Crystal & Space group & System & Functional & Remark & Result & experiment \\
\hline
rocksalt AlN & - & - & DFT (PBEsol) & - & calculated maximum gap around the Fermi energy 4.545 eV; calculated occupied-unoccupied gap 4.545 eV & AlN (wurtzite, P63mc): band gap = 6.2 eV (300 K, direct) \\
ScInAl$_{2}$O$_{6}$ & R3 & Si incorporated on the Al sublattice (site 1 of 2), 12.5% Si & DFT (PBEsol) & - & calculated maximum gap around the Fermi energy 3.040 eV; calculated occupied-unoccupied gap 0.000 eV & - \\
WMo$_{2}$S$_{6}$ & Cm & neutral missing S atom (site 4 of 6), 27-atom cell & HSE06@PBE & - & calculated maximum gap around the Fermi energy 0.916 eV; calculated occupied-unoccupied gap 0.916 eV & - \\
GaAl7As8 & P-4m2 & - & r2SCAN0 & - & calculated maximum gap around the Fermi energy 2.985 eV; calculated occupied-unoccupied gap 2.985 eV & - \\
zincblende MgSe & F$\bar{4}$3m & I incorporated on the Se sublattice, 12.5% I & DFT (PBEsol) & doubtful: the moment doesn't fit the electron count, so bands are partly filled on this k-mesh & calculated maximum gap around the Fermi energy 1.855 eV; calculated occupied-unoccupied gap 0.000 eV & undoped MgSe (zinc blende, F-43m): band gap = 4.05 eV (300 K) \\
In$_{2}$AlAs$_{3}$ & I$\bar{4}$m2 & neutral As antisite on the Al site, 30-atom cell & HSE06@PBE & doubtful: the step to a band edge, which was taken from another method's bands, may not hold here & calculated maximum gap around the Fermi energy 0.988 eV; calculated occupied-unoccupied gap 0.988 eV & - \\
wurtzite AlP & P6$_{3}$mc & Pb incorporated on the Al sublattice, 1 in 18 & HSE06 hybrid DFT & - & calculated maximum gap around the Fermi energy 1.006 eV; maximum local spin moment 0.133 Bohr magnetons & undoped AlP (zincblende, F-43m): band gap = 2.52 eV (300 K, indirect) \\
GaAl$_{4}$As$_{5}$ & Imm2 & neutral missing Al atom (site 1 of 2), 30-atom cell & PBE+D3(BJ) & - & calculated maximum gap around the Fermi energy 0.961 eV; calculated occupied-unoccupied gap 0.000 eV & - \\
MgZnSiO$_{4}$ & I2$_{1}$2$_{1}$2$_{1}$ & - & HSEsol & - & calculated maximum gap around the Fermi energy 5.223 eV; calculated occupied-unoccupied gap 5.223 eV & - \\
Mo$_{4}$Te$_{3}$S$_{5}$ & P1 & neutral Te antisite on the S site (site 5 of 5), 24-atom cell & r2SCAN+D3(BJ) & - & calculated maximum gap around the Fermi energy 0.821 eV; calculated occupied-unoccupied gap 0.821 eV & - \\
Li$_{2}$TaNbO$_{6}$ & R3 & neutral missing Nb atom, 40-atom cell & HSE03 & - & calculated maximum gap around the Fermi energy 1.526 eV; calculated occupied-unoccupied gap 0.000 eV; total magnetization of the cell 5 Bohr magnetons; maximum local spin moment 0.914 Bohr magnetons & - \\
InAlP2 & P3m1 & Pb substituting for Al, 1 in 9 & HSE03 & - & calculated maximum gap around the Fermi energy 0.403 eV; calculated occupied-unoccupied gap 0.000 eV; maximum local spin moment 0.115 Bohr magnetons & Al0.5In0.5P (alloy, F-43m): smallest direct gap = 2.61 eV (film, 6e+17 carriers per cm³, p-type cladding layer in laser structure, photoreflectance) \\
Mg$_{2}$GeSiO$_{6}$ & R3 & neutral Ge antisite on the Si site, 40-atom cell & optB88-vdW & - & calculated maximum gap around the Fermi energy 4.713 eV; calculated occupied-unoccupied gap 4.713 eV & - \\
Na3Ag2Cl5 & Immm & neutral Ag vacancy, 30-atom cell & HSE06 hybrid DFT & - & calculated maximum gap around the Fermi energy 3.610 eV; calculated occupied-unoccupied gap 0.172 eV; maximum local spin moment 0.177 Bohr magnetons & - \\
MgZn$_{2}$Te$_{3}$ & Cm & neutral missing Te atom (site 1 of 6), 36-atom cell & HSE06@PBE & - & calculated maximum gap around the Fermi energy 2.216 eV; calculated occupied-unoccupied gap 2.216 eV & - \\
GeSi3O8 & Cmmm & F substituting for O (site 1 of 3), 1 in 16 & DFT (PBE) & - & calculated maximum gap around the Fermi energy 2.672 eV; calculated occupied-unoccupied gap 0.000 eV & - \\
MgCr$_{2}$O$_{4}$ & I4$_{1}$/amd & - & PW91+U & - & calculated maximum gap around the Fermi energy 2.874 eV; calculated occupied-unoccupied gap 2.874 eV & MgCr2O4 (Fd-3m): band gap = 3.1 eV (nanostructure) \\
MgScAlO$_{4}$ & R3m & under +0.5% of biaxial strain in the (0001) plane (on the ordered crystal's own axes) & DFT-LDA & - & calculated maximum gap around the Fermi energy 4.016 eV; calculated occupied-unoccupied gap 4.016 eV & - \\
Ba$_{2}$SrTi$_{3}$O$_{9}$ & Cm & - & PBEsol0 & - & calculated maximum gap around the Fermi energy 4.510 eV; calculated occupied-unoccupied gap 4.510 eV & - \\
BaTiO$_{3}$ & Pm & - & HSE06 hybrid DFT & - & calculated maximum gap around the Fermi energy 3.436 eV; calculated occupied-unoccupied gap 3.436 eV & BaTiO3 (P4mm): band gap = 3.2 eV (undoped) \\
Na$_{3}$PaF$_{8}$ & I4/mmm & - & r2SCAN+D3(BJ)-ATM & - & calculated maximum gap around the Fermi energy 5.025 eV; calculated occupied-unoccupied gap 5.025 eV & - \\
AlGaN$_{2}$ & P3m1 & - & HSE06@PBE & - & calculated maximum gap around the Fermi energy 3.991 eV; calculated occupied-unoccupied gap 3.991 eV & - \\
SiGe & Pm & Al incorporated on the Si sublattice (site 3 of 6), 1 in 12 & DFT (PBE) & - & calculated maximum gap around the Fermi energy 0.347 eV; calculated occupied-unoccupied gap 0.000 eV & Si0.5Ge0.5 (alloy, amorphous): optical gap = 1.45 eV (film, hydrogenated a-Si,Ge:H, about 50 at.% Ge, glow discharge, Tauc plot) \\
NaSrAs & P$\bar{6}$2m & neutral missing Sr atom, 27-atom cell & HSE06+D3(BJ) & - & calculated maximum gap around the Fermi energy 1.369 eV; calculated occupied-unoccupied gap 0.233 eV; maximum local spin moment 0.144 Bohr magnetons & - \\